Computed values

[HSE06] Tm2YIn3Te6 in C2/m (remark: 4f levels left out): computed direct gap Eg^dir = 0.83 eV
[HSE06] Rb₄S₄Si in P4₂/nmc: computed direct gap Eg^dir = 3.85 eV, computed Eg^SOC = 3.83 eV
[HSE06] Br₆PaRbTl in P-31c: computed direct gap Eg^dir = 3.28 eV
[HSE06] CuNaO₈S₂ in C2/m: computed direct gap Eg^dir = 1.78 eV
[HSE06] C₉H₁₄Br₂O₂ in P-1: computed direct gap Eg^dir = 6.02 eV, computed Eg^SOC = 6.01 eV
[HSE06] Nd2US5 in Pnma (remark: 4f levels left out): computed direct gap Eg^dir = 1.54 eV
[HSE06] O₁₂Y₄Zr₃ in P-1: computed direct gap Eg^dir = 5.88 eV, computed Eg^SOC = 5.87 eV
[r2SCAN+rVV10] C₁₃H₁₄BrNO₂S₂ in P-1: computed direct gap Eg^dir = 2.25 eV
[HSE06] Al₂AuCuSe₄ in I-42m: computed direct gap Eg^dir = 1.35 eV, computed Eg^SOC = 1.29 eV, computed minimum vertical band gap in the presence of SOC = 1.29 eV
[HSE06] CuO₁₄S₂Tb₂Te₂ in P-1 (remark: 4f levels left out): computed direct gap Eg^dir = 4.37 eV, computed Eg^SOC = 4.33 eV
[HSE06] AgF₆NiPd in P4₂nm: computed direct gap Eg^dir = 1.17 eV
[HSE06] Fe₃Li₂O₈V in R-3m: computed direct gap Eg^dir = 2.30 eV
[r2SCAN] B₉CsH₁₄ in P-1: computed direct gap Eg^dir = 4.08 eV
[r2SCAN+U] HMn₂O₅V in Pnma: computed direct gap Eg^dir = 1.84 eV
[r2SCAN+U] NiO₄Se in Pmn2₁: computed direct gap Eg^dir = 3.55 eV
[HSE06] olivine-type Ca₂GeS₄: computed direct gap Eg^dir = 3.75 eV, computed Eg^SOC = 3.69 eV
[HSE06] ClHgO₄Re in C2/m: computed direct gap Eg^dir = 4.40 eV, computed Eg^SOC = 4.22 eV, computed minimum vertical band gap in the presence of SOC = 4.35 eV
[GW (G0W0 from r2SCAN)] CO₇SiY₂ in P-1: computed direct gap Eg^dir = 8.14 eV, Z_VBM = 0.79, quasiparticle renormalization factor Z at the CBM = 0.85, computed Eg^SOC = 8.14 eV, computed minimum vertical band gap in the presence of SOC = 8.14 eV
[HSE06] CsNiInF6 in Imma: computed direct gap Eg^dir = 4.82 eV
[HSE06] Al₂NpO₉Sr₃ in P-3m1: computed direct gap Eg^dir = 3.21 eV
[r2SCAN+rVV10] TiC₅H₅Cl₃ in P2₁/m: computed direct gap Eg^dir = 2.79 eV
[HSE06] EuN₂O₂Si₂ in P1: computed direct gap Eg^dir = 2.66 eV
[HSE06] CsNaMoS4 in P21/m: computed direct gap Eg^dir = 2.38 eV, computed Eg^SOC = 2.16 eV
[HSE06] Lu3NbO7 in P-1: computed direct gap Eg^dir = 4.33 eV, computed Eg^SOC = 4.29 eV, computed minimum vertical band gap in the presence of SOC = 4.31 eV [measured: Lu3NbO7 (alloy, Fm-3m): band gap = 3.8 eV (absorption edge in optical transmission)]